[GW (G₀W₀@PBEsol)] GaP: theoretical band gap = 2.09 eV [lab value: band gap = 2.26 eV (300 K)]
[DFT-PBE] KCrS2 (R-3m): largest atomic spin magnetic moment = 2.953 Bohr magnetons [lab value: ordered moment = 3.04 μB (for Cr, powder neutron diffraction)]
[PET-OMat-S (machine-learned potential)] Si2GeSn (P3m1, trigonal), -3% uniaxial strain parallel to [11-20]: volume per atom = 24.4 Å³/atom
[WC] ScB4N5 (R3m, rhombohedral): hole eff. mass (directional harmonic avg.) = 0.757 m0
[DFT-PBE] Cd3ZnSe2Te2 (Cm), -2% uniaxial strain along [001]: volume per atom = 30.9 Å³/atom
[DFT-PBEsol] RbAuSe (Cmcm, orthorhombic) (remark: without LO-TO splitting): maximum zone-center phonon frequency (no LO-TO splitting) = 236 cm⁻¹
[DFT-PBEsol] Pb2ZrTiO6 (P4mm, tetragonal), -1% uniaxial strain parallel to [110]: theoretical band gap = 1.67 eV
[PET-MAD-S 1.6+D3(BJ) (machine-learned potential)] Sc4YN5 (I4/mmm): formation energy per atom = -2.21 eV/atom
[DFT-PBE] Ta3Hf2C5 (C2/m, monoclinic), fixed Ta3Ti2C5 cell: electronic DOS in a window of about ±0.2 eV centered on the Fermi energy = 0.252 states/eV per atom
[SevenNet-0 (machine-learned potential)] SnSiO4 (C2, monoclinic) (remark: without LO-TO splitting): maximum zone-center phonon frequency (no LO-TO splitting) = 1059 cm⁻¹
[MACE-MPA-0 (machine-learned potential)] W2MoSi6 (C2/m, monoclinic), (010) biaxial strain, ε = +1% (remark: without LO-TO splitting): maximum zone-center phonon frequency (no LO-TO splitting) = 388 cm⁻¹
[DFT (r2SCAN)] anhydrite (CaSO4), +0.8% uniaxial strain parallel to [100]: unit cell dimension a = 7.054 Å, b lattice parameter = 6.197 Å, unit-cell parameter c = 7.007 Å, density ρ = 2.952 g/cm³, mean NN distance = 1.621 Å, minimum first-shell distance around S = 1.475 Å [lab value: CaSO4 (oC24, Cmcm): a = 6.24 Å (on the paper's own axes); unstrained CaSO4 (CaSO4 II (anhydrite), Cmcm): density = 2.96 g/cm³]